At the r2SCAN level, Sn3PtRh2Sc3 (P-62m) shows a net magnetic moment of 0.00 μB per atom.

At the r2SCAN level, CaAu2(CN)4 (C2/m) shows a formation energy of -0.10 eV per atom.

According to r²SCAN+U, ReMnAc2O6 (Fm-3m) has a volume of 13.5 Å³ per atom.

At the HSE06 level, Li2ZnO2 (Cm) shows a formation energy of -1.73 eV per atom.

According to derived from the filling of voids (a learned potential's choice of filling), Ti2LaLiO6 (Pmmm) (element: Li) has a capacity on filling it with Li of 78 mAh/g.

According to r2SCAN, Sr2ZnZrO5 (Ima2) has a net magnetic moment of 0.00 μB per atom.

According to HSE06, YSr2NaSe4 (Cmmm) has a calculated least direct gap of 2.94 eV.

At the r²SCAN+rVV10 level, HgTlCsF6 (Pmmm) (non-spin-polarized) shows a density of 5.66 g/cm³ and a cohesive energy of 3.11 eV/atom.

At the G0W0 with the Bethe-Salpeter equation (from r²SCAN) level, ordered NaTa0.5Nb0.5O3 (R3) shows a calculated optical gap by G0W0 and the Bethe-Salpeter equation of 4.97 eV, an energy of the lowest direct exciton by G0W0 and the Bethe-Salpeter equation of 4.97 eV and a calculated binding energy of the exciton that the optical gap counts of 1.60 eV.

According to PBE, ZrCr2H (C2/m) has a volume of 12.0 Å³ per atom.

According to r²SCAN+rVV10, ZrLi2N2 (P-3m1) has a density of 4.40 g/cm³ and a cohesive energy of 5.12 eV/atom.

According to r²SCAN+rVV10, scheelite-type WPbO4 (I41/a) has a calculated band gap of 3.55 eV. When it is measured, the optical gap is 4.3 eV (exciton peak from polarized reflectivity).

At the r²SCAN+rVV10 level, CrV3O5F (P1) shows a net magnetic moment of 0.00 μB per atom.

At the r²SCAN+U level, Mn2F5 (P-1) shows a spin polarisation of a current along its best direction of 0.0 %, a largest altermagnetic splitting of 0.00 eV, a mean altermagnetic splitting of 0.000 eV and a lead of the best altermagnetic order over the best other of -25.2 meV per magnetic atom.

According to PBE, FeY2NaO6 (P21/c) has a density of 4.99 g/cm³ and a cohesive energy of 5.74 eV/atom.

At the r²SCAN+rVV10 level, V2O5 (P21/m) shows a calculated band gap of 2.28 eV. When V2O5 (orthorhombic layered (Pmmn)) is measured, the optical gap is 2.38 eV (optical reflectance).